Computed values

With HSE06+D3, we obtain for PtS2Se2Sn in C2/m a cell parameter a of 24.02 angstrom, a unit-cell parameter b of 3.670 angstrom, a length of lattice vector c of 6.335 angstrom, a density ρ of 6.602 g/cm³, an average nearest-neighbor distance ⟨d_NN⟩ of 2.449 angstrom and a β (conventional cell) of 105.1 °.
With PBEsol, we obtain for a neutral vacancy on the lanthanum sublattice in Ge4La2Mn3Zn in P-4m2 (30 atoms per supercell, pure elements as reference) an E_form of 4.17 eV.
Calculations on an oxygen dopant on a sulfur site (site 2 of 3) in S4SiSr2 in P21/m (1 out of 16) with HSE06 yield a calculated largest eigenvalue gap in the neighborhood of the Fermi level of 4.119 eV and a calculated energy separation between the highest filled and lowest empty states of 4.119 eV. Measurements on S4SiSr2 (P21/m) find an optical gap of 4.35 eV (roughly, the onset of absorption, at an unstated temperature, by diffuse reflectance, on a powder).
With HSE06, we obtain for neutral oxygen at an interstitial site in AgAl6NiTi4 in Imm2 (24 atoms per supercell, pure elements as reference) (remark: doubtful: it includes the strain energy of another functional's geometry) an E_form of -2.62 eV.
Calculations on a neutral In vacancy (site 3 of 3) in In5GaSb6 in P2 (24-atom cell, from the pure elements) with r2SCAN yield an E_form of 2.74 eV.
Calculations on a neutral vacancy on the magnesium sublattice (10-fold site) in Au2InMg4 in R-3m (28 atoms per supercell, pure elements as reference) with MS1 yield an E_form of 0.71 eV.
With WC, we obtain for GaPdSrZn in R3m a density of states within about 0.4 eV of the Fermi energy of 0.468 states/eV per atom.
With HISS, we obtain for BeSe4Zn3 (11-20) in R3m (thickness t = 9.7 Å) an electron affinity (EA) of 3.16 eV.
Calculations on a neutral W vacancy in NbWCrN3 in Cm (24-atom cell, from the pure elements) with HSE06 (remark: doubtful: it includes the strain energy of another functional's geometry) yield an E_form of 5.25 eV.
Calculations on a rhenium dopant on a palladium site (site 2 of 2) in D022 Pd3Ta in I4/mmm (x_Re = 16.7%) with HSE06 yield a density of states within about 0.4 eV of the Fermi energy of 0.603 states/eV per atom.
Calculations on the (010) surface of MnZnF4 in P21/c (4.8 Å film) with r2SCAN (remark: not the ground state) yield a net magnetization of 0.83 Bohr magnetons per atom.
Calculations on CaCu2Ge2Y (11-20) in P-3m1 (thickness t = 6.3 Å) with HSE06 yield a density of states within about 0.2 eV of the Fermi energy of 0.505 states/eV per atom.
With HSE06, we obtain for a neutral vacancy on the selenium sublattice (site 3 of 6) in P2Rb2Se6Zn in P-1 (periodic cell with 44 atoms) a calculated largest eigenvalue gap in the neighborhood of the Fermi level of 2.499 eV and a calculated energy separation between the highest filled and lowest empty states of 2.499 eV.
Calculations on a cesium dopant on a potassium site in scheelite-type potassium perruthenate (1 out of 4) with mBEEF (remark: doubtful: it includes the strain energy of another functional's geometry) yield an energy of substitution of 0.10 eV.
With r2SCAN, we obtain for Al5As2P3 (100) in C2 (thickness t = 13.2 Å) an average nearest-neighbor distance ⟨d_NN⟩ of 2.372 angstrom, a vertical distance between the film's topmost and bottommost nuclei of 12.56 angstrom and a shortest nearest-neighbor distance of 2.314 angstrom.
With r2SCAN, we obtain for CrRhTi2 in P4/mmm a density of states within about 0.2 eV of the Fermi energy of 0.770 states/eV per atom and a ⟨v_F⟩ of 3.282 10⁵ m/s.
Calculations on Al10As8BiP in P-4 with PET-OMat-S+D3(BJ) (machine-learned potential) yield a ΔE_f of -0.35 eV atom⁻¹.
Calculations on Y2Sc5InN8 in C2/m with PBEsol yield a calculated largest eigenvalue gap in the neighborhood of the Fermi level of 0.359 eV and a calculated energy separation between the highest filled and lowest empty states of 0.359 eV.
With TASK, we obtain for Rb2NaCuF6 in Fm-3m a largest atomic spin magnetic moment of 1.144 Bohr magnetons.
With BEEF-vdW, we obtain for a hafnium dopant on a vanadium site in V3W5 in Im-3m (1 out of 12) a density of states within about 0.4 eV of the Fermi energy of 0.699 states/eV per atom.
With r2SCAN, we obtain for a zinc dopant on a copper site in Cu2Pd7 in P-31m (x_Zn = 16.7%) a density of states within about 0.4 eV of the Fermi energy of 1.099 states/eV per atom.
With HSE06, we obtain for a cobalt dopant on a nickel site in As2HfNi2 in P-3m1 (1 out of 12) (remark: doubtful: it includes the strain energy of another functional's geometry) an energy of substitution of 1.21 eV.
With PBEsol+D3(BJ), we obtain for Ga2SSi (110) in I-42d (thickness t = 5.9 Å) an electron affinity (EA) of 4.85 eV.
With r2SCAN, we obtain for neutral carbon at an interstitial site in Cu3O4Y in Pm-3n (32 atoms per supercell, pure elements as reference) an E_form of 3.87 eV.
With HSE06, we obtain for P substituting for Se (next to 1 Ag and 3 Pt) in Pt2AgSe4 in P2/m (1 in 16) (remark: doubtful: it includes the strain energy of another functional's geometry) an energy of substitution of 0.78 eV.
Calculations on orthorhombic europium(II) iodide (010) in Pbca (thickness t = 14.8 Å) with HSE06 yield a net magnetization of 2.33 Bohr magnetons per atom.
Calculations on C5Si3TiW in P3m1 with PBEsol (remark: doubtful: the cell's symmetry or starting geometry may have kept it from a lower structure) yield a density of states within about 0.4 eV of the Fermi energy of 0.314 states/eV per atom.
Calculations on Ru substituting for Ir in IrAs3 in Im-3 (1 in 8) with PBEsol yield a calculated energy separation between the highest filled and lowest empty states of 0.000 eV.
Calculations on Au4Fe2Pd3 in C2/m with r2SCAN+rVV10 yield a net magnetization of 0.82 Bohr magnetons per atom.
With r2SCAN, we obtain for Ir4Rh3 in I4/mmm a cell parameter a of 2.710 angstrom, a length of lattice vector c of 26.84 angstrom, a density ρ of 18.16 g/cm³, an average nearest-neighbor distance ⟨d_NN⟩ of 2.701 angstrom and a shortest nearest-neighbor distance of 2.696 angstrom.
With vdW-DF-cx, we obtain for a silver dopant on a lutetium site in lutetium pyrosilicate in C2/m (1 out of 6) a net μ_spin per cell of 2 Bohr magnetons and a largest atomic spin magnetic moment of 0.721 Bohr magnetons.
Calculations on a zirconium dopant on a barium site (site 2 of 2) in Ba3Cu4P4 in P-3m1 (1 out of 9) with PBEsol (remark: doubtful: this method may have relaxed the cell to another structure than the given one) yield a density of states within about 0.4 eV of the Fermi energy of 0.408 states/eV per atom.